Computed values

Compound & Symmetry & Case & Method & Result & expt. \\
\hline
LuTe & P63/mmc & - & r2SCAN+SOC & density of states within about 0.2 eV of the Fermi energy 0.750 states/eV per atom; ⟨v_F⟩ 4.130 10⁵ m/s & - \\
ZrPt2NiGe4 & Pm & +1% uniaxial strain along [010] & r2SCAN & density of states within about 0.2 eV of the Fermi energy 0.463 states/eV per atom & - \\
TiLaO3 & P3m1 & fixed LaLuO3 cell & revPBE & density of states within about 0.2 eV of the Fermi energy 0.581 states/eV per atom; spin polarization near the Fermi level 97.81 %; maximum site-projected spin moment 0.784 μB & unstrained TiLaO3 (orthorhombically distorted perovskite, Pnma): ordered moment = 0.46 μB (for Ti, neutron scattering) \\
beta-Co & - & - & PBEsol & density of states within about 0.2 eV of the Fermi energy 1.144 states/eV per atom; ⟨v_F⟩ 3.740 10⁵ m/s; spin polarization near the Fermi level -73.56 %; G_H 115.6 GPa; Hill-averaged Young's modulus 298.9 GPa; elastic stiffness coefficient c11 331.8 GPa & Young's modulus = 199.7 GPa (β (fcc), 298 K), C11 = 225 GPa (298 K); Co (hcp (A3), P63/mmc): shear modulus = 79.92 GPa \\
CuS & P42/mmc & - & PBE+U & density of states within about 0.2 eV of the Fermi energy 0.371 states/eV per atom; ⟨v_F⟩ 6.835 10⁵ m/s & - \\
TiS & P63/mmc & -0.5% uniaxial strain along [0001] & optB88-vdW & density of states within about 0.2 eV of the Fermi energy 0.647 states/eV per atom; ⟨v_F⟩ 2.640 10⁵ m/s & - \\
ThCr2Si2-type TlCo2S2 & - & - & PBEsol & density of states within about 0.2 eV of the Fermi energy 0.640 states/eV per atom; spin polarization near the Fermi level 32.48 %; maximum site-projected spin moment 0.821 μB & ordered moment = 0.82 μB (for Co, saturated moment per Co) \\
CuCoSi4 & R-3m & at 2 GPa & PBEsol & density of states within about 0.2 eV of the Fermi energy 0.270 states/eV per atom & - \\